Ga<sub>3</sub>Ta (I4/mmm, No. 139) | DFT-r2SCAN | volume per atom 15.6 A^3/atom; vs measured: volume 16.05 Å³/atom (diffraction)
CdSbS<sub>2</sub>Cl (Pnma, No. 62) | DFT-r2SCAN | magnetization M 0.00 Bohr magnetons per atom
ScCo4Pd (P63mc) | DFT-r2SCAN | largest atomic magnetic moment 1.97 μB | saturation magnetisation μ_0M_s 1.02 T | unsigned degree of spin polarisation at E<sub>F</sub> 54 % | energy of the lowest non-ferromagnetic order relative to the ferromagnetic state 109 meV per magnetic atom
Ga<sub>2</sub>Cu<sub>2</sub>La (I4/mmm, No. 139) | DFT-r2SCAN | calculated band gap 0.00 eV
Tl<sub>2</sub>PtK (R-3m, No. 166) | r²SCAN+rVV10 | N(E<sub>F</sub>) 0.322 per eV per atom
low-temperature tetragonal NiPr<sub>2</sub>O<sub>4</sub> | r²SCAN+U (remark: 4f moments left out) | magnetization M 0.00 Bohr magnetons per atom
Mn<sub>3</sub>HgO<sub>6</sub> (P2/m, No. 10) | r²SCAN+U | formation energy -1.65 eV/atom
CdTl<sub>2</sub>GeTe<sub>4</sub> (I-42m, No. 121) | DFT-HSE06 | calculated smallest valence-to-conduction band separation at the same k-point 1.01 eV | ρ<sub>calc</sub> 6.96 g/cm^3
Bi (P6/mmm) | r²SCAN+rVV10 | volume per atom 32.5 A^3/atom; vs measured: Bi (R-3m): volume 34.99 Å³/atom (4 K, diffraction)
Fe<sub>2</sub>RbCl<sub>6</sub> (P3m1, No. 156) | r²SCAN+U | magnetization M 0.00 Bohr magnetons per atom
HfY<sub>2</sub>O<sub>5</sub> (C2/c, No. 15) | DFT-HSE06 | formation energy -3.65 eV/atom
ScAuCd<sub>2</sub>Te<sub>4</sub> (R-3m, No. 166) | DFT-r2SCAN | volume per atom 34.7 A^3/atom